Within PBE+D3(BJ), Cu$_2$OSe (P-4m2) (shear strain of +4.5% between the [100] and [001] directions) is found to have a computed bandgap energy of 0.00 eV. Within GW (G0W0 from PBE), aluminum indium arsenide (Al$_3$InAs$_4$) (P-43m) (uniaxially strained by +1% along [110]) is found to have a computed bandgap energy of 1.80 eV. Within vdW-DF2, Ag3Sb (P-6m2) (-2% biaxial strain in the (0001) plane) is found to have a computed bandgap energy of 0.00 eV. When unstrained Ag3Sb (phase not stated) is measured, the band gap is 0 eV (metallic, no gap). BiTlSeTe (R3m) was studied in PBE0@PBE, where its computed bandgap energy equals 0.86 eV. Within DFT (PBE), NiTi$_5$BSi$_2$ (Amm2) (+1% isotropic strain within the (001) plane) is found to have a computed bandgap energy of 0.00 eV. strontium zirconium titanium oxide (Sr$_2$ZrTiO$_6$) (Fm-3m) ((111)-plane biaxial strain: +2%, cell clamped out of plane) was studied in revPBE, where its computed bandgap energy equals 2.26 eV. Within r2SCAN+rVV10, palladium tantalum niobium selenide (PdTaNbSe$_6$) (Cm) (+1.5% isotropic strain within the (001) plane) is found to have a computed bandgap energy of 0.00 eV. hafnium oxide (HfO$_2$) (Pca2$_1$) (-2.4% strain along the [010] axis, no transverse cell relaxation) was studied in HSE06@PBE, where its computed bandgap energy equals 6.39 eV. Experiment gives unstrained HfO2 (monoclinic, P21/c) a band gap of 5.7 eV. magnesium zinc oxide (MgZnO$_2$) (R-3m) (uniaxially strained by -1% along [0001]) was studied in r2SCAN+D3(BJ), where its computed bandgap energy equals 3.42 eV. Experiment gives Mg0.5Zn0.5O (alloy) a band gap of 4.5 eV (film). akimotoite (MgSiO$_3$) (R-3) (+3% isotropic strain within the (0001) plane) was studied in WC, where its computed bandgap energy equals 5.31 eV. Measurements on unstrained MgSiO3 (enstatite, Pbca) find a band gap of 8.8 eV (300 K, normal-incidence specular reflectance). rubidium lanthanum gold oxide (RbLaAu$_4$O$_8$) (I-4) was studied in HSE06@PBE, where its computed bandgap energy equals 3.15 eV. Within optB86b-vdW, vanadium tantalum carbide (VTaC$_2$) (R-3m) (+0.5% isotropic strain within the (0001) plane) is found to have a computed bandgap energy of 0.00 eV. Within DFT (PBEsol), Sn$_3$Ga$_3$CaSr$_2$H$_3$ (R3) (in the Sr$_2$CaGa$_3$Ge$_3$H$_3$ lattice) is found to have a computed bandgap energy of 0.00 eV. iron cobalt silicide (FeCoSi$_4$) (P4/mmm) was studied in WC, where its computed bandgap energy equals 0.00 eV. Sn2GeSiO8 (Cmmm) (-0.75% uniaxial strain along [010]) was studied in HSE06@PBE, where its computed bandgap energy equals 3.33 eV. Within DFT (PBEsol), mercury titanium nitride (HgTiN$_2$) (P6$_3$/mmc) is found to have a computed bandgap energy of 0.00 eV. Within HSE06@PBE, indium gallium telluride (In$_3$GaTe$_4$) (Pm) is found to have a computed bandgap energy of 0.78 eV. Within HSE06@PBE, lithium bismuth tin oxide (LiBiSn$_2$O$_6$) (R3) is found to have a computed bandgap energy of 3.04 eV. Within r2SCAN meta-GGA, Al$_5$P$_4$As (I-4) (-3% isotropic strain within the (001) plane) is found to have a computed bandgap energy of 1.63 eV. scandium niobium oxide (ScNbO$_4$) (P-4m2) was studied in HSE06 hybrid DFT, where its computed bandgap energy equals 3.33 eV. Measurements on ScNbO4 (monoclinic wolframite-type, P2/c) find a band gap of 4.8 eV (powder, UV-vis diffuse reflectance). lithium titanium tungsten oxide (Li$_2$TiWO$_6$) (P4/m) was studied in HSE06 hybrid DFT, where its computed bandgap energy equals 2.84 eV. MoSTe (P6$_3$mc) was studied in GW (G0W0 from PBE), where its computed bandgap energy equals 0.65 eV. graphite (C) (P6$_3$/mmc) (-1% isotropic strain within the (0001) plane) was studied in DFT (PBEsol), where its computed bandgap energy equals 0.00 eV. Measurements on unstrained C (graphite, P63/mmc) find a band gap of 0.0 eV (0 K). Within HSE06 hybrid DFT, ScCu2AlO4 (P-3m1) is found to have a computed bandgap energy of 3.28 eV.